Compound; Symmetry; Case; Functional; Calculated band gap [eV]; experimental value
zinc tin selenide (Zn2SnSe4); P-42m; -; r2SCAN meta-GGA; 0.9; -
honeycomb layered Na3SbCo2O6(010); -; film 9.1 angstroms in thickness; HSE06 hybrid DFT; 3.1; -
Fe-Pt compound Fe3Pt; P63/mmc; (0001)-oriented surface, film 14.9 angstroms in thickness; DFT (PBEsol); 0.0; -
magnesium palladium hydride (Mg2PdH4); I4/mmm; -; r2SCAN meta-GGA; 0.0; -
wurtzite HgTe; P63mc; -; MVS; 1.0; HgTe (F-43m): band gap = 0 eV (a semimetal, at an unstated temperature)
Mn-Fe-Ni compound Mn5Fe2Ni3; P4/mmm; -; HSE06 hybrid DFT; 0.0; -
MgZnS2; Pnma; (100) surface, 9.4 Å film; r²SCAN+D3(BJ); 2.8; -
Ni-Cu compound Ni2Cu; C2/c; -; HSE06 hybrid DFT; 0.0; -
CaPtGa2; Cmcm; (010) surface, 15.1 Å film; WC; 0.0; -
Sr-Sn compound Sr2Sn; Pnma; -; r2SCAN meta-GGA; 0.5; -
Co-Pd-Zn compound CoPdZn2; P4/mmm; (110)-oriented surface, film 4.1 angstroms in thickness; PBEsol+DMFT; 0.0; -
cesium potassium sodium selenide (CsKNa2Se2); P21/m; -; evGW0@r²SCAN; 3.7; -